Computed values

Compound & Space group & Case & Functional & Remark & Result & expt. \\
\hline
Rb2CdGeSe4 & I-4 & +1.5% shear strain between [100] and [001] & r2SCAN0 & - & calculated direct band gap 3.391 eV & - \\
Tl3ClBr2 & P-3m1 & - & HSE06 hybrid DFT & - & calculated direct band gap 3.066 eV; Hill shear modulus 6.58 GPa; E$_{VRH}$ 17.50 GPa; c$_{11}$ 25.52 GPa; c$_{12}$ 11.34 GPa; c$_{13}$ 14.54 GPa & - \\
magnesium cadmium zinc oxide MgCdZn$_2$O$_4$ & I$\bar{4}$m2, tetragonal & - & HSE06 hybrid DFT & - & calculated direct band gap 3.604 eV & - \\
C$_{10}$H$_9$NO$_2$ & P2$_1$, monoclinic & at 2 GPa & HISS & - & calculated direct band gap 4.331 eV & - \\
wurtzite CdSe & P63mc & +6.75% shear strain between [0001] and [11-20] & DFT (PBEsol) & - & calculated direct band gap 0.444 eV & unstrained CdSe (hexagonal, P63mc): band gap = 1.74 eV \\
K2Cu2STe & Amm2 & on the lattice of Rb2Cu2STe & SCAN & - & calculated direct band gap 1.637 eV & - \\
delafossite silver gallate & R$\bar{3}$m, rhombohedral & +0.75% biaxial strain in the (0001) plane & r2SCAN meta-GGA & - & calculated direct band gap 2.298 eV & unstrained AgGaO2 (β, Pna21): band gap = 2.1 eV \\
Ag$_3$AuC$_4$N$_4$S$_4$ & P1, triclinic & - & sX-LDA & - & calculated direct band gap 3.539 eV & - \\
Si$_2$GeO$_6$ & C2, monoclinic & - & GW (G0W0@PBE) & - & calculated direct band gap 8.055 eV & - \\
Cd$_6$S$_2$SeTe$_3$ & Cm, monoclinic & -1% biaxial strain in the (001) plane & evGW0@r2SCAN & - & calculated direct band gap 1.265 eV & - \\
Si$_3$Ge$_7$ & I$\bar{4}$m2, tetragonal & +2.4% uniaxial strain along [100] & DFT-LDA & - & calculated direct band gap 0.196 eV & - \\
potassium ytterbium oxide KYbO$_2$ & R$\bar{3}$m, rhombohedral & on the lattice of RbYbO2 & DD-RSH-CAM & 4f levels left out & calculated direct band gap 6.566 eV & - \\
CB$_4$Cl$_6$O & R3m, rhombohedral & at 1.5 GPa & evGW0@PBEsol & - & calculated direct band gap 6.969 eV & - \\
CaCdPH & R$\bar{3}$m, rhombohedral & on the lattice of CaZnPH & r2SCAN meta-GGA & - & calculated direct band gap 2.306 eV & - \\
PNO$_2$F$_6$ & C2/m, monoclinic & at 2 GPa & GW (G0W0@r2SCAN) & - & calculated direct band gap 9.729 eV & - \\
MgZnSSe & P2/m, monoclinic & - & HSE06 hybrid DFT & doubtful & calculated direct band gap 0.724 eV & - \\
C$_6$H$_4$S$_4$ & P2$_1$/c, monoclinic & at 4.5 GPa & optB88-vdW & - & calculated direct band gap 0.874 eV & - \\
C$_6$H$_3$Cl$_3$ & C2/c, monoclinic & - & HSE06+D3 & - & calculated direct band gap 4.892 eV; harmonic average of the effective mass of holes over crystal directions 2.165 m_e & - \\
Ga$_2$S$_2$Te & I4$_1$md, tetragonal & +1% uniaxial strain along [100], other dimensions held & HSE06 hybrid DFT & - & calculated direct band gap 3.178 eV; E(ε) − E(0) 0.219 meV/atom; uniaxial normal stress (compression negative) 0.489 GPa & - \\
orthorhombic indium(III) tungstate & - & - & HSE06 hybrid DFT & - & calculated direct band gap 6.184 eV & - \\
MgCd$_3$SeTe$_3$ & R3m, rhombohedral & - & evGW0@r2SCAN & - & calculated direct band gap 1.999 eV & - \\
tin titanium oxide SnTiO$_3$ & I4/m, tetragonal & - & TPSS & - & calculated direct band gap 1.287 eV & - \\
C$_8$H$_{12}$S$_4$ & P$\bar{1}$, triclinic & at 4.5 GPa & B1WC & - & calculated direct band gap 2.585 eV & - \\
tantalum selenide Ta$_2$Se$_5$ & C2/c, monoclinic & - & r2SCAN meta-GGA & - & calculated direct band gap 0.318 eV & - \\
HfZrTi$_2$S$_4$Se$_4$ & C2/m, monoclinic & - & HSE06+D3(BJ) & - & calculated direct band gap 0.299 eV & - \\
Zr$_2$SSe$_3$ & P$\bar{1}$, triclinic & - & HSE06+D3(BJ) & - & calculated direct band gap 1.073 eV & - \\
HfS3 & P21/m & +0.5% uniaxial strain along [010] & rev-vdW-DF2 & - & calculated direct band gap 1.220 eV & HfS3 (monoclinic ZrSe3-type, P21/m): smallest direct gap = 2.3 eV (nanostructure, UV-vis-NIR absorption) \\
SrHOF & P6$_3$mc, hexagonal & +4.5% shear strain between [1-100] and [11-20] & r2SCAN meta-GGA & - & calculated direct band gap 5.430 eV & - \\
bismuth selenide bromide (BiSeBr) & P2$_1$/m, monoclinic & - & HSE06+D3 & - & calculated direct band gap 2.317 eV; median optical transition energy 5.001 eV & BiSeBr (Pnma): smallest direct gap = 1.54 eV (film, room-temperature photoluminescence peak) \\
ZnCdHg4S2Se4 & Cm & +3% biaxial strain in the (100) plane & HSE06 hybrid DFT & - & calculated direct band gap 0.496 eV & - \\
SnTeS$_4$ & P2/m, monoclinic & +1.5% shear strain between [100] and [010] & evGW@r2SCAN & - & calculated direct band gap 1.897 eV & - \\
C$_8$H$_6$O$_4$S$_2$W & P$\bar{1}$, triclinic & at 2 GPa & r2SCAN+rVV10 & - & calculated direct band gap 1.831 eV & - \\